cubic perovskite SrNbO3 in Pm-3m by SevenNet-l3i5 (machine-learned potential) → average volume per atom 13.7 Å3/atom [experiment: SrNbO3 (Pnma): volume = 13.07 Å³/atom (diffraction)]